Q: What does HSE give for monoclinic POI₂Br (No. 12)?
A: The calculated Eg^dir is 3.29 eV.

Task: estimate the GGA-PBE result for ε-Tm₂S₃.
Answer: average volume per atom 24.5 Å³/atom
In experiments on it, the volume is 24.11 Å³/atom (diffraction).

Task: estimate the r2SCAN+rVV10 result for monoclinic Hg₂As₂PI (No. 15).
Answer: E_f -0.13 eV per atom

Task: estimate the r2SCAN+U result for KCaMnO4 (Fdd2).
Answer: E_f -2.20 eV per atom

Q: What does r2SCAN+rVV10 give for cubic Na₂Pb₆Te₇ (No. 225)?
A: The net magnetic moment μ is 0.00 μB/atom.

Task: estimate the r2SCAN+rVV10 result for tetragonal PbFe₂Se₄ (No. 97).
Answer: net magnetic moment μ 0.00 μB/atom

Q: What does r²SCAN give for hexagonal CoPd₃ (No. 194)?
A: The maximum on-site magnetic moment is 2.36 μB, the net magnetization is 0.67 T, the absolute value of the spin polarization at EF is 75 % and the energy of the lowest non-ferromagnetic order relative to the ferromagnetic state is 11 meV per magnetic atom.
When CoPd3 (alloy, Fm-3m) is measured, the ordered moment is 2 μB (for Co, neutron diffuse scattering). When CoPd3 (phase not stated) is measured, the saturation moment per atom is 0.85 μB (extrapolated to 0 K and infinite field, magnetic induction).

Task: estimate the GGA-PBE result for cubic Sc₄Pt₇Ga₆ (No. 229).
Answer: calculated E_gap 0.00 eV

Q: What does GGA-PBE give for tetragonal Na₄SiS₄ (No. 137)?
A: The calculated E_gap is 2.66 eV.

Q: What does r2SCAN+U give for cubic KCrVF₆ (No. 216)?
A: The calculated Eg^dir is 2.36 eV.

Q: What does r²SCAN give for trigonal GaAlGe₂Te₂ (No. 164)?
A: The mass per unit volume is 4.75 g/cc, the E_hull (compound itself excluded from the hull) is 5 meV atom⁻¹ and the energy of cohesion is 3.44 eV per atom.

Q: What does r²SCAN give for tetragonal SrCo₂As₂ (No. 139)?
A: The mass per unit volume is 6.47 g/cc, the energy of cohesion is 4.01 eV per atom and the electronic density of states at the Fermi level N(EF) is 0.55 per eV per atom.

Q: What does r2SCAN+rVV10 give for rhombohedral HeNiO₂ (No. 166)?
A: The average volume per atom is 11.4 Å³/atom.

Task: estimate the GGA-PBE result for trigonal SnTe₂S₆ (No. 147) (spin polarisation off).
Answer: E_f -0.09 eV per atom

Q: What does r²SCAN give for tetragonal MnCo₂ (No. 123)?
A: The mass per unit volume is 8.20 g/cc, the E_hull (compound itself excluded from the hull) is 25 meV atom⁻¹, the energy of cohesion is 4.35 eV per atom and the electronic density of states at the Fermi level N(EF) is 0.45 per eV per atom.

Q: What does GGA-PBE give for trigonal CaAlSiH (No. 156)?
A: The net magnetic moment μ is 0.00 μB/atom.